At the DFT-r2SCAN level, ordered Mo<sub>0.5</sub>W<sub>0.5</sub>O<sub>3</sub> (#99) shows a cell parameter a of 5.296 Å, a c of 4.013 Å, a crystallographic density D<sub>x</sub> of 5.545 g/cm^3, an average distance from each atom to its closest neighbor of 1.811 Å, a min. O–1NN distance of 1.707 Å and a first-shell O bond distance (max.) of 1.900 Å.

At the DFT-PBE level, a two-dimensional (2D) nanosheet of ordered TlCl<sub>0.5</sub>I<sub>0.5</sub> (ε<sub>biax</sub> = +1.5% in plane) shows an energy difference ΔE with respect to the unstrained lattice of 1.806 meV atom⁻¹ and a mean in-plane 2D stress (positive = tensile) of 0.342 N/m.

At the DFT (LDA) level, ordered Ta<sub>0.5</sub>Nb<sub>0.5</sub>WAl<sub>6</sub> (#47) shows a DOS near E<sub>F</sub> (about ±0.4 eV) of 0.401 states/eV per atom.

According to DFT-PBE, RbBiO<sub>2</sub> (#166) has an average volume per atom of 19 Å³ per atom.

At the DFT (LDA) level, TiO<sub>2</sub>(B) shows an average electron effective mass of 1.86 m_0. In experiments on TiO2 (anatase, I41/amd), the electron mass is 1 m_e (approximate).

At the DFT-r2SCAN level, SiO<sub>2</sub> (#152) ((0001) plane strained biaxially by +2.4%) shows a static relative permittivity of 4. In experiments on unstrained SiO2 (quartz, P3121), the static permittivity is 4.6 (298 K, at 1 MHz).

At the GW (G₀W₀@LDA) level, YNbO<sub>4</sub> (#115) shows a calculated direct band gap of 3.208 eV. Measurements on YNbO4 (monoclinic fergusonite, C2/c) find a band gap of 4.55 eV (powder, UV-vis diffuse reflectance).

According to DFT-PBE, Fe<sub>6</sub>Co<sub>2</sub>PtNi<sub>3</sub> (#6) ((001) plane strained biaxially by +2.4%) has a cell parameter a of 5.903 Å, a lattice constant b of 3.659 Å, a c of 6.952 Å, a crystallographic density D<sub>x</sub> of 9.548 g/cm^3, an average distance from each atom to its closest neighbor of 2.487 Å and a min. Fe–1NN distance of 2.444 Å.

At the DFT-PBE level, KNaSbNbO<sub>6</sub> (#216) shows a cell parameter a of 7.983 Å, a crystallographic density D<sub>x</sub> of 4.867 g/cm^3, an average distance from each atom to its closest neighbor of 2.158 Å, a min. O–1NN distance of 1.990 Å and a first-shell O bond distance (max.) of 2.001 Å.

At the PBE+D3(BJ) level, InAl<sub>5</sub>N<sub>6</sub> (#157) shows an average volume per atom of 11 Å³ per atom.

At the MACE-MPA-0 (machine-learned potential) level, CaAl2HfO6 (P4/mmm) shows a stiffness matrix element C44 of 121.4 GPa, a ν<sub>VRH</sub> of 0.244, a polycrystalline longitudinal sound velocity of 7.514 km/s, a polycrystalline transverse sound velocity of 4.371 km/s and a Debye characteristic temperature from elastic data of 670.7 K.

According to PET-MAD-S 1.6 (machine-learned potential), Ba<sub>2</sub>PbGeF<sub>12</sub> (#12) has a softest optical mode frequency at q = 0 (negative if unstable) of -64.38 cm^-1.

At the DFT (LDA) level, TiSnSe<sub>4</sub> (#10) (remark: doubtful: it includes the strain energy of another functional's geometry) shows an enthalpy of formation of -0.6 eV atom⁻¹.

At the DFT-r2SCAN level, CdCl<sub>2</sub> (#136) shows an enthalpy of formation of -1.3 eV atom⁻¹. When CdCl2 (C19, R-3m) is measured, the formation enthalpy is -389 kJ/mol (298 K).

According to DFT-PBEsol, Sn<sub>2</sub>PbSi (#25) has an average volume per atom of 32 Å³ per atom.

According to DFT (LDA), ordered CuGa<sub>0.5</sub>Al<sub>0.5</sub>O<sub>2</sub> (#164) (remark: doubtful) has a directionally averaged hole effective mass (harmonic mean) of 2.137 m_0.

According to GFN1-xTB (tight binding), ordered W<sub>0.5</sub>Mo<sub>0.5</sub>S<sub>0.25</sub>Se<sub>1.75</sub> (#6) ((001) plane strained biaxially by +4.5%) has an average electron effective mass of 0.90 m_0.

According to SevenNet-0 (machine-learned potential), Zr<sub>3</sub>NbC<sub>4</sub> (#166) has an average volume per atom of 13 Å³ per atom.

At the r2SCAN+D4 level, a sheet of GaP shows an ionization potential (IP) of 5.5 eV.

At the DFT (LDA) level, ZnTe ((001) plane strained biaxially by +1.2%) shows a calculated direct band gap of 1.214 eV. In the lab, unstrained ZnTe (zincblende, F-43m) shows a band gap of 2.28 eV (300 K).

At the DFT (LDA) level, ZnSnO2 (P4mm) (remark: doubtful: it includes the strain energy of another functional's geometry) shows an enthalpy of formation of -1.3 eV atom⁻¹.

At the PET-OMAD-S+D3(BJ) (machine-learned potential) level, CaC<sub>2</sub>-II (#15) (remark: without LO-TO splitting) shows a highest-frequency Γ mode without LO–TO splitting of 1871 cm^-1. In the lab, it shows a highest zone-centre phonon of 1874 cm⁻¹ (powder, Raman).

According to DFT-PBEsol, Ti<sub>3</sub>MoAl<sub>8</sub> (#44) ([100] axis strained by -3%, remaining dimensions unchanged) has an average distance from each atom to its closest neighbor of 2.658 Å, a min. Al–1NN distance of 2.612 Å and a first-shell Al bond distance (max.) of 2.879 Å.

According to PBE+rVV10L, VWN<sub>2</sub> (#25) (uniaxially strained by -2.4% along [001]) has an average volume per atom of 9 Å³ per atom.